{"compound": "MnNi5", "space_group": "Cmmm", "method": "PBEsol", "remark": "without LO-TO splitting", "highest phonon wavenumber at q = 0 (without LO–TO splitting) [cm^-1]": 292}
{"compound": "ordered W0.5Mo0.5Rh", "space_group": "Pmmm", "method": "PET-OMat-S (machine-learned potential)", "remark": "without LO-TO splitting", "highest phonon wavenumber at q = 0 (without LO–TO splitting) [cm^-1]": 236}
{"compound": "Fe6SnGe", "space_group": "P4/mmm", "system": "on the lattice of Fe6AlGe", "method": "HSE06", "remark": "without LO-TO splitting", "highest phonon wavenumber at q = 0 (without LO–TO splitting) [cm^-1]": 314}
{"compound": "CdZnSe2", "space_group": "P-4m2", "system": "+1% biaxial strain in the (001) plane", "method": "PBEsol", "remark": "without LO-TO splitting", "highest phonon wavenumber at q = 0 (without LO–TO splitting) [cm^-1]": 201}
{"compound": "B3 beryllium selenide", "system": "at a pressure of 20 GPa", "method": "SOGGA11", "remark": "without LO-TO splitting", "highest phonon wavenumber at q = 0 (without LO–TO splitting) [cm^-1]": 637, "experiment": "BeSe (F-43m): highest zone-centre phonon 501 cm⁻¹ (film, Raman scattering)"}
{"compound": "Co4Zn", "space_group": "I4/m", "system": "at 16 GPa", "method": "PET-OMat-S (machine-learned potential)", "remark": "without LO-TO splitting", "highest phonon wavenumber at q = 0 (without LO–TO splitting) [cm^-1]": 309}
{"compound": "β-Al2TiO5", "space_group": "Cmcm", "system": "+1.5% biaxial strain in the (100) plane, other dimensions held", "method": "r2SCAN", "remark": "without LO-TO splitting", "highest phonon wavenumber at q = 0 (without LO–TO splitting) [cm^-1]": 864}
{"compound": "ZnBa2NAs", "space_group": "P2_1/m", "method": "PBEsol", "remark": "without LO-TO splitting", "highest phonon wavenumber at q = 0 (without LO–TO splitting) [cm^-1]": 541}
{"compound": "LaCuAl3", "space_group": "I4mm", "method": "HISS", "remark": "without LO-TO splitting", "highest phonon wavenumber at q = 0 (without LO–TO splitting) [cm^-1]": 326}
{"compound": "BaAg4As2", "space_group": "R-3m", "method": "HSE06", "remark": "without LO-TO splitting", "highest phonon wavenumber at q = 0 (without LO–TO splitting) [cm^-1]": 159}
{"compound": "Ag2CdSnBr6", "space_group": "R3", "method": "PBEsol", "remark": "without LO-TO splitting", "highest phonon wavenumber at q = 0 (without LO–TO splitting) [cm^-1]": 152}
{"compound": "Sc2SiTe", "space_group": "R3m", "method": "PET-MAD-S 1.6 (machine-learned potential)", "remark": "without LO-TO splitting", "highest phonon wavenumber at q = 0 (without LO–TO splitting) [cm^-1]": 323}
{"compound": "Sc2MgGeO6", "space_group": "P-3m1", "system": "-1.6% (0001) biaxial strain", "method": "GAM", "remark": "without LO-TO splitting", "highest phonon wavenumber at q = 0 (without LO–TO splitting) [cm^-1]": 770}
{"compound": "Al4Rh3Ru", "space_group": "P4/mmm", "method": "MACE-MPA-0 (machine-learned potential)", "remark": "without LO-TO splitting", "highest phonon wavenumber at q = 0 (without LO–TO splitting) [cm^-1]": 367}
{"compound": "ThOsH6", "space_group": "R-3m", "system": "at 4 GPa", "method": "HSE06", "remark": "without LO-TO splitting", "highest phonon wavenumber at q = 0 (without LO–TO splitting) [cm^-1]": 2151}
{"compound": "Al2In2Sc3N7", "space_group": "R-3m", "system": "-1% (0001) biaxial strain", "method": "HSE06", "remark": "without LO-TO splitting", "highest phonon wavenumber at q = 0 (without LO–TO splitting) [cm^-1]": 749}
{"compound": "Ba4ZnCd", "space_group": "Cmmm", "system": "-4.5% biaxial strain in the (001) plane", "method": "HSE06", "remark": "without LO-TO splitting", "highest phonon wavenumber at q = 0 (without LO–TO splitting) [cm^-1]": 110}
{"compound": "orthorhombic ZnGeN2", "space_group": "Pna21", "system": "+0.75% biaxial strain in the (001) plane", "method": "PBEsol", "remark": "without LO-TO splitting", "highest phonon wavenumber at q = 0 (without LO–TO splitting) [cm^-1]": 754, "experiment": "unstrained ZnGeN2 (Pna21): highest zone-centre phonon 785.9 cm⁻¹ (single crystal, polarized micro-Raman)"}
{"compound": "PtV", "space_group": "P4/mmm", "system": "under uniaxial strain of +1% in the [001] direction", "method": "PET-OMat-S (machine-learned potential)", "remark": "without LO-TO splitting", "highest phonon wavenumber at q = 0 (without LO–TO splitting) [cm^-1]": 213}
{"compound": "CsHF", "space_group": "C2/m", "system": "under uniaxial strain of +1.5% in the [100] direction", "method": "r2SCAN", "remark": "without LO-TO splitting", "highest phonon wavenumber at q = 0 (without LO–TO splitting) [cm^-1]": 4233}
{"compound": "InCa2KBr6", "space_group": "R3", "system": "at the lattice parameters of KSr2InBr6", "method": "r2SCAN", "remark": "without LO-TO splitting", "highest phonon wavenumber at q = 0 (without LO–TO splitting) [cm^-1]": 178}
{"compound": "Ir2NiAgAl4", "space_group": "Cmmm", "method": "PBEsol", "remark": "without LO-TO splitting", "highest phonon wavenumber at q = 0 (without LO–TO splitting) [cm^-1]": 391}
{"compound": "GaAgBaGe2", "space_group": "I-4m2", "method": "PBEsol", "remark": "without LO-TO splitting", "highest phonon wavenumber at q = 0 (without LO–TO splitting) [cm^-1]": 210}
{"compound": "ScRbO2", "space_group": "P6_3/mmc", "system": "at a pressure of 1.5 GPa", "method": "HSE06", "remark": "without LO-TO splitting", "highest phonon wavenumber at q = 0 (without LO–TO splitting) [cm^-1]": 618}
{"compound": "ordered In0.8Al0.2P", "space_group": "I-4", "method": "PBEsol", "remark": "without LO-TO splitting", "highest phonon wavenumber at q = 0 (without LO–TO splitting) [cm^-1]": 408}
{"compound": "Sn2NbS3Se3", "space_group": "P3m1", "system": "at 2 GPa", "method": "r2SCAN+D3(BJ)", "remark": "without LO-TO splitting", "highest phonon wavenumber at q = 0 (without LO–TO splitting) [cm^-1]": 364}
{"compound": "BeSiAs2", "space_group": "Pna2_1", "method": "HSE06", "remark": "without LO-TO splitting", "highest phonon wavenumber at q = 0 (without LO–TO splitting) [cm^-1]": 546}
{"compound": "CdCa3O4", "space_group": "Pmmm", "system": "-0.5% (001) biaxial strain", "method": "r2SCAN+D3(BJ)-ATM", "remark": "without LO-TO splitting", "highest phonon wavenumber at q = 0 (without LO–TO splitting) [cm^-1]": 472}
{"compound": "SnHf2S4Se2", "space_group": "P-3m1", "system": "[0001], [1-100] shear strain component = +1.8%", "method": "rVV10", "remark": "without LO-TO splitting", "highest phonon wavenumber at q = 0 (without LO–TO splitting) [cm^-1]": 308}
{"compound": "Nb3Rh", "space_group": "Pm-3n", "system": "+0.75% biaxial strain in the (001) plane", "method": "PBEsol", "remark": "without LO-TO splitting", "highest phonon wavenumber at q = 0 (without LO–TO splitting) [cm^-1]": 283}
{"compound": "AlYSe3", "space_group": "R3m", "method": "HSE06+D3", "remark": "without LO-TO splitting", "highest phonon wavenumber at q = 0 (without LO–TO splitting) [cm^-1]": 331}
{"compound": "PbHfSe3Te", "space_group": "P3m1", "system": "+1.6% (0001) biaxial strain", "method": "r2SCAN+D3(BJ)", "remark": "without LO-TO splitting", "highest phonon wavenumber at q = 0 (without LO–TO splitting) [cm^-1]": 197}